ScGeBiTe₄ (R3m)
functional: LDA
mean atomic volume: 29 Å³/atom

ordered W₀.₅Mo₀.₅Se₁.₅Te₀.₅ (Pmc2₁)
functional: optB88-vdW
mean atomic volume: 23 Å³/atom

ordered Mg₀.₅Cd₀.₅Te (Cm)
functional: WC
mean atomic volume: 34 Å³/atom

inverse spinel cadmium orthostannate (Imma)
functional: PBEsol
mean atomic volume: 14 Å³/atom
measured: Cd2SnO4 (Pbam): volume 12.51 Å³/atom (diffraction)

ordered Si₀.₈₇₅Ge₀.₁₂₅ (P4̄3m)
functional: PBE
mean atomic volume: 21 Å³/atom

NbCd₃ (Pm3̄m)
functional: PET-OMat-S (machine-learned potential)
mean atomic volume: 20 Å³/atom
measured: volume 18.72 Å³/atom (diffraction)

rhombohedral molybdenum disulphide
functional: LDA
mean atomic volume: 17 Å³/atom
measured: volume 17.61 Å³/atom (diffraction)

wurtzite zinc telluride (P6₃mc)
functional: PBEsol
mean atomic volume: 28 Å³/atom
measured: volume 27.59 Å³/atom (diffraction)

TiBiFeRuO₆ (R3)
functional: SevenNet-l3i5 (machine-learned potential)
mean atomic volume: 12 Å³/atom

lithium orthothiophosphate (Li₃PS₄) (I4̄2m)
functional: CHGNet 0.3.0 (machine-learned potential)
remark: doubtful: it relaxed to a cell whose proportions differ from the given one's by over 8%
mean atomic volume: 20 Å³/atom

CaMg₃F₈ (Pm3̄m)
functional: PW91
mean atomic volume: 11 Å³/atom

MgCd4HgS6 (Cm)
functional: AM05
mean atomic volume: 25 Å³/atom

AlIn2Ga3As6 (P31m)
functional: LDA
mean atomic volume: 24 Å³/atom

Ge₂N₂O (Cmc2₁)
functional: PBEsol
mean atomic volume: 14 Å³/atom
measured: volume 13.68 Å³/atom (diffraction)

VNbO₄ (I4̄m2)
functional: MACE-MPA-0 (machine-learned potential)
mean atomic volume: 13 Å³/atom

beta′-AgZn (Pm3̄m)
functional: MACE-MPA-0 (machine-learned potential)
mean atomic volume: 16 Å³/atom
measured: volume 15.72 Å³/atom (diffraction)